- spinel MnFe2O4 (Fd-3m): rev-vdW-DF2 spin moment of Mn 2.98 μB, spin moment of Fe 3.56 μB [experimental value: ordered moment = 4.6 μB (spinel, for Mn, 4.2 K, tetrahedral A site, neutron diffraction), ordered moment = 3.78 μB (spinel, for Fe, 300 K, octahedral B-site average, about 90% Fe, rest Mn, neutron diffraction)]
- BaCuTeF (No. 129): r2SCANh computed band gap 1.9 eV [experimental value: band gap = 2.3 eV (298 K, bulk sample)]
- EuZnGeS4 (No. 70): HSE06 lattice constant a 12.252 Å, lattice constant b 20.728 Å, lattice constant c 20.782 Å [experimental value: a = 12.234, b = 20.398, c = 20.682 Å (296 K, diffraction, on the paper's own axes)]
- c-zirconium(IV) nitride (No. 220): LAK energy of formation -1.6 eV per atom
- tetragonal molybdenum disilicide: LDA volume 13 Å³ per atom [experimental value: volume = 13.42 Å³/atom (diffraction)]
- CsYZnSe3 (No. 63): LDA energy of formation -1.4 eV per atom
- ZnCr2O4 (Fd-3m): BLYP (remark: of the electrons alone, at long wavelengths) refractive index 2.44, birefringence 0.000
- alpha-ZrSi (Pnma): rev-vdW-DF2 volume 18 Å³ per atom [experimental value: volume = 17.41 Å³/atom (diffraction)]
- skutterudite LaRu4Sb12: PET-OMat, Reuss's bound at 300 K, on a structure that the potential relaxed and DFT didn't bulk modulus 86 GPa [experimental value: bulk modulus = 98 GPa (filled skutterudite)]
- Ba2B10O17 (No. 2): r2SCAN lattice constant a 6.731 Å, lattice constant b 9.927 Å, lattice constant c 10.104 Å, cell angle α 76.13 degrees, cell angle β 82.76 degrees, cell angle γ 72.89 degrees
- Co2MnGe (Fm-3m): revPBE net moment 1.2 μB per atom [experimental value: saturation moment per atom = 1.278 μB (saturation magnetisation)]
- rhombohedral caesium germanium chloride (No. 160): BLYP (remark: it relaxed far from the starting structure) volume 40 Å³ per atom
- lead hexaferrite (PbFe12O19): PBE+U energy of formation -1.6 eV per atom
- Pd2HfIn (Fm-3m): rev-vdW-DF2 net moment 0.0 μB per atom
- Tl3TaS4 (No. 217): MS2 volume 28 Å³ per atom [experimental value: volume = 28.20 Å³/atom (diffraction)]
- LaRu4P12 (No. 204): r2SCAN+D4 energy of formation -0.8 eV per atom
- tetragonal sodium thioantimonate: PBEsol (remark: without LO-TO splitting) top optical phonon 380 cm⁻¹
- beryllium aluminum oxide (No. 62), structure from r2SCAN relaxation: G0W0@r2SCAN computed band gap 10.0 eV [experimental value: band gap = 9.0 eV (approximate value)]
- LaCuOSe (P4/nmm): AM05 volume 17 Å³ per atom [experimental value: volume = 18.19 Å³/atom (diffraction)]
- monoclinic zirconium oxide (No. 14): revPBE+D3 energy of formation -3.4 eV per atom [experimental value: formation enthalpy = -1080 kJ/mol, or -3.73 eV/atom (monoclinic, 298 K)]
- orthorhombic germanium monoselenide, using the r2SCAN-rVV10 relaxed structure: DD-r2SCANH with spin-orbit coupling computed least direct gap 1.37 eV [experimental value: smallest direct gap = 1.15 eV (single crystal, room-temperature absorption)]
- cotunnite-type PbBr2 (Pnma): HSE06 volume 42 Å³ per atom [experimental value: volume = 30.34 Å³/atom (diffraction)]
- M-type hexaferrite barium ferrite: r2SCANh volume 11 Å³ per atom [experimental value: volume = 10.75 Å³/atom (diffraction)]
- cadmium orthosilicate (No. 70): BEEF-vdW volume 13 Å³ per atom
- Ag8SnSe6 (No. 31): PBE+D3 (remark: it relaxed far from the starting structure) lattice constant a 7.945 Å, lattice constant b 7.718 Å, lattice constant c 10.905 Å [experimental value: a = 11.07 Å (β', 298 K, on the paper's own axes)]
- cubic spinel germanium(IV) nitride: B3LYP computed band gap 3.7 eV
- cesium antimony bromide (No. 164): PBE energy of formation -1.2 eV per atom
- nickel: revPBE+D3 longitudinal speed of sound 6.33 km/s, transverse speed of sound 3.48 km/s, Debye temperature 523 K [experimental value: longitudinal speed of sound = 5.48 km/s, transverse speed of sound = 3.13 km/s, Debye temperature = 450 K (face-centered cubic, calorimetric, low-temperature specific heat)]
- rubidium tetrachlorocuprate (No. 64): revTPSS volume 29 Å³ per atom [experimental value: volume = 28.70 Å³/atom (diffraction)]
- Re2Al (I4/mmm): B3LYP volume 15 Å³ per atom
- antimony selenoiodide (No. 62): revPBE (remark: it relaxed far from the starting structure) volume 55 Å³ per atom [experimental value: volume = 31.15 Å³/atom (diffraction)]
- antifluorite Mg2Sn (Fm-3m): r2SCAN+rVV10 static permittivity 22 [experimental value: static permittivity = 23.75]